Simulation summary

VNbO$_{4}$(100) surface (space group Imm2), thickness t = 4.0 Å | DFT-PBEsol | magnetic moment: 0.3 μB per atom
ordered Si$_{2.5}$Ge$_{0.5}$N$_{4}$ (space group Pm), neutral point defect Ge$_\text{i}$, supercell size: 28 atoms, reference: pure elements | DFT-r2SCAN (remark: doubtful: it includes the strain energy of another functional's geometry) | formation energy: 6.1 eV
Al$_{2}$O$_{3}$ (space group Pbcn) | SevenNet-l3i5+D3(BJ) (machine-learned potential) | volume: 8 Å³ per atom; vs experiment: Al2O3 (R-3c): volume 8.49 Å³/atom (diffraction)
PbCdSe$_{2}$ (space group P3m1) | HSE06@PBE | computed widest gap near the Fermi level: 1.383 eV | computed gap between filled and empty levels: 1.383 eV
ordered TlCl$_{0.5}$Br$_{0.5}$ (space group R-3m) | DFT-HSE06 | computed smallest direct gap: 2.748 eV
C54 TiSi$_{2}$(010) surface (space group Fddd), thickness t = 4.1 Å | AM05 | work function: 4.2 eV; vs experiment: TiSi2 (Fddd): work function 3.95 eV
phenacite-type Ge$_{3}$N$_{4}$(0001) surface, thickness t = 4.6 Å | HSE06@PBE | ionization energy: 6.9 eV
FeNiB$_{2}$(010) surface (space group Pmc2$_{1}$), thickness t = 3.9 Å | PET-OMAD-S (machine-learned potential) | surface energy: 2.9 J/m²
NbMoS4 (space group P-6m2), V substituting for Nb, 1 in 4 | PBE+D3(BJ) | lattice constant a: 3.205 Å | lattice constant c: 11.93 Å | mean distance from the doped site to its 6 nearest neighbours: 2.373 Å | change in volume per atom: -1.444 %
In(11-20) surface (space group R-3m), thickness t = 9.0 Å | WC | work function: 3.7 eV; vs experiment: In (I4/mmm): work function 4.02 eV
ZrSnS$_{4}$ (space group P2/m), point defect As$_\text{S}$ (next to 1 Sn and 2 Zr), site fraction 1/16 | SevenNet-0+D3(BJ) (machine-learned potential) | substitution energy: 1.8 eV
CoNi$_{2}$Si$_{6}$(100) surface (space group Immm), thickness t = 7.6 Å | DFT-PBEsol | surface energy: 1.6 J/m²
ordered Cs$_{0.5}$K$_{0.5}$TlO (space group P-1) | DFT-r2SCAN | mean electronic relative permittivity: 4.541 | long-wavelength refractive index (mean over directions): 2.131
SnO$_{2}$(0001) surface (space group P3$_{2}$21), thickness t = 6.3 Å | DFT-HSE06 | computed band gap: 2.9 eV; vs experiment: bulk SnO2 (rutile, P42/mnm): band gap 3.7 eV (0 K)
ordered Hf$_{0.5}$Zr$_{0.5}$C(10-10) surface (space group R-3m), thickness t = 3.8 Å | DFT-PBE | surface energy: 2.7 J/m²
beta-Lu$_{2}$Si$_{2}$O$_{7}$ | DFT-PBEsol | formation energy: -3.3 eV per atom
PtCuAl$_{2}$(001) surface (space group P2$_{1}$), thickness t = 14.5 Å | AM05 | work function: 4.4 eV
ordered In$_{0.5}$GaAl$_{0.5}$O$_{3}$ (space group R3), neutral point defect v$_\text{O}$ (site 1 of 2), 40-atom supercell | DFT-PBEsol | mean outward shift of the defect site's first shell of neighbours: -0.076 Å | largest shift of a host atom: 0.478 Å
TaMoS$_{4}$ (space group Cm), two-dimensional crystal, 1-layer slab | rev-vdW-DF2 (remark: doubtful: it includes the strain energy of another functional's geometry) | formation energy: -1.1 eV per atom
Ti (space group Fm-3m), (110) surface, 17.2 Å film | DFT-r2SCAN | density of states within about 0.2 eV of the Fermi level: 1.429 states/eV per atom
ordered Cd$_{0.5}$Hg$_{0.25}$Zn$_{0.25}$Te (space group P3m1), point defect Bi$_\text{Te}$ (next to 3 Hg and 1 Zn), site fraction 1/16 | DFT-r2SCAN | substitution energy: 1.4 eV
ordered Si$_{0.5}$Ge$_{0.5}$O$_{2}$ (space group Cmmm) | revPBE (remark: doubtful: it includes the strain energy of another functional's geometry) | formation energy: -1.8 eV per atom
Sc$_{3}$In$_{4}$GaBAl$_{3}$N$_{12}$ (space group P3) | PBEsol0 | computed widest gap near the Fermi level: 3.064 eV | computed gap between filled and empty levels: 3.064 eV
zinc-blende InP (space group F-43m), (110) surface, 6.3 Å film | PBE+D3(BJ) (remark: doubtful: it includes the strain energy of another functional's geometry) | surface energy: 0.8 J/m²; vs experiment: surface energy 0.86 J/m² (single crystal, (110) face, indentation bend fracture)